* tetragonal ordered LiCl0.5Br0.5 [P4/mmm, no. 123], (110) face, thickness t = 5.3 Å: TPSS calculated Eg^dir 5.694 eV
* FeOCl-type ZrNBr, 2D form, 1-layer-thick film: HSE06@PBE calculated Eg^dir 3.143 eV
* monoclinic ordered W0.5Mo0.5S1.25Se0.75 [Cm, no. 8], 2D form, 2-layer: PBE calculated Eg^dir 1.455 eV
* orthorhombic ordered Ga0.5Al0.5As [Pmc21, no. 26], (010) face, thickness t = 13.8 Å: PBE0@PBE calculated Eg^dir 2.572 eV
* trigonal In6 N5 P1 [P31m, no. 157], (10-10) face, thickness t = 10.9 Å: HSE06 calculated Eg^dir 1.185 eV
* MoSeS [P-3m1], sheet, 1 layer: HSE06@PBE calculated Eg^dir 2.311 eV
* rhombohedral ordered AlSe0.5S0.5 [R3m, no. 160], 2D form, 1-layer-thick film: PBE0@PBE calculated Eg^dir 4.162 eV
* BiInSe2Te [R3m]: PBE+D3(BJ) calculated Eg^dir 1.101 eV
* orthorhombic GeS, 2D form, 3-layer: PBE0@PBE calculated Eg^dir 2.655 eV [experiment: bulk GeS (Pnma): smallest direct gap = 1.7 eV (single crystal, 20 K, photoreflectance)]
* tetragonal K2 O7 Zn6 [P42/mnm, no. 136], (110) face, thickness t = 7.7 Å: TPSS (remark: doubtful: the gap is so narrow that the bands may be crossed or inverted) calculated Eg^dir 0.078 eV
* trigonal ordered Sc0.5Al0.5N [P3m1, no. 156], (11-20) face, thickness t = 5.0 Å: HSE06 calculated Eg^dir 2.832 eV
* monoclinic ordered Sn0.5Ge0.5Te [Cm, no. 8], (010) face, thickness t = 8.6 Å: PBE calculated Eg^dir 0.798 eV